Simulation summary

[r²SCAN] orthorhombic ordered HfV2As0.5P0.5 [Amm2, No. 38], superlattice, 1/1 stacking: average distance from As to its 9 nearest neighbors = 2.551 angstrom
[r²SCAN] K2TiCl5 [P4/mmm]: DOS within ~0.4 eV of EF = 0.260 states/eV per atom, spin polarization ratio near the Fermi energy = 99.99 %, largest atomic spin magnetic moment = 0.869 μ_B
[PET-OMat-S (machine-learned potential)] MgMnSe2 [P4/mmm], 1 + 1 superlattice (remark: not the ground state): cell volume per atom = 20 Å^3/atom
[HSE06] monoclinic BaSb2 [P2_1/m, No. 11] (remark: doubtful: it includes the strain energy of another functional's geometry): formation energy from the elements = -0.8 eV/atom
[HSE06] LaYFe2C4 [P1], 2 + 2 superlattice: total magnetic moment per atom = 0.4 Bohr magnetons per atom
[TPSS] tetragonal ordered Mg0.5Cd0.5Te [P4/mmm, No. 123], superlattice, 1/1 stacking: reflectance at 589 nm = 38.37 %, RI at 589 nm = 4.151, optical constant k at λ = 589 nm = 0.637, RI at 193 nm = 1.294, optical constant k at λ = 193 nm = 2.382
[EAM (force field)] orthorhombic TiCu5 [Cmmm, No. 65] (remark: doubtful: it relaxed to a cell whose proportions differ from the given one's by over 8%): K0 = 63 GPa
[GGA-PBEsol] TaVIr2 [P4/mmm], 1 + 1 superlattice: DOS within ~0.4 eV of EF = 0.849 states/eV per atom
[MGGAC] orthorhombic Sc3BiSeS [Pmmn, No. 59], superlattice, 2/2 stacking: DOS within ~0.4 eV of EF = 0.508 states/eV per atom
[GGA-PBEsol] cubic TiRh3 [Pm-3m, No. 221]: DOS within ~0.4 eV of EF = 0.891 states/eV per atom
[HSE06] MnCo2Sn [P4/mmm] (remark: doubtful): formation energy from the elements = -0.1 eV/atom [expt.: MnCo2Sn (Fm-3m): formation enthalpy = -62.41 kJ/mol (powder, 298 K, high-temperature direct synthesis calorimetry)]
[GGA-PBEsol] tetragonal CaMgLa2Ga8 [P-4m2, No. 115], superlattice, 2/2 stacking: DOS within ~0.4 eV of EF = 0.568 states/eV per atom